Calculated properties

crystal & symmetry & case & observed & method & remark & result \\
\hline
α-Sn & Fd-3m, no. 227 & - & band gap 0 eV (at an unstated temperature) & EV93 & - & calculated energy gap 0.00 eV \\
In2Te & R-3m, no. 166 & - & - & SCAN+rVV10 & - & DOS within ~0.2 eV of E_F 0.324 states/eV per atom \\
Mo2Ru2CoIrSi6 & Fmm2, no. 42 & - & - & r2SCAN & - & maximum first-shell Ir–neighbour separation r_max 2.525 Å \\
Sc2SnSi3O11 & P1 & - & - & SevenNet-l3i5+D3(BJ) (machine-learned potential) & - & formation energy per atom -2.70 eV per atom \\
LaCoAl5 & P4/mmm, no. 123 & - & - & PBEsol & - & intrinsic resistivity at 300 K 12.4 μΩ·cm \\
B2 CoGa & Pm-3m & at 3 GPa & CoGa (Pm-3m) at ambient pressure: volume 11.98 Å³/atom (diffraction) & PET-OMAD-S (machine-learned potential) & - & cell volume per atom 11.3 Å³/atom \\
Hf2Nb2CN2 & Imm2, no. 44 & - & - & LDA & - & calculated energy gap 0.00 eV \\
Sc2AsPO6 & R3m, no. 160 & - & - & MS1 & doubtful & CBM effective mass 2.60 m₀ \\
ordered MgSe0.5S0.5 & P3m1, no. 156 & 2/2 SL & - & PET-OMAD-S (machine-learned potential) & - & κ_l,avg (300 K) 8.372 W/(m K); κ_lat ⊥ c at 300 K 10.13 W/(m K); c-axis phonon thermal conductivity κ_ph at T = 300 K 4.849 W/(m K); average lattice thermal conductivity of the isotopically pure crystal at 300 K 8.679 W/(m K) \\
orthorhombic ZrMo2O8 & - & [001] axis strained uniaxially by +1% & - & r2SCAN & - & min. optical phonon freq. at Γ (imag. as negative) 32.72 cm⁻¹; mean clamped-ion dielectric constant 3.454; mean long-wavelength refractive index 1.859 \\
alpha-AgGaO2 & - & [0001] axis strained uniaxially by -1% & - & PBEsol & - & energy difference ΔE with respect to the unstrained lattice 1.555 meV per atom; σ_uniaxial (tensile > 0) -4.036 GPa \\
SrMgAu2 & P4/mmm, no. 123 & - & - & AM05 & - & min. optical phonon freq. at Γ (imag. as negative) 63.53 cm⁻¹ \\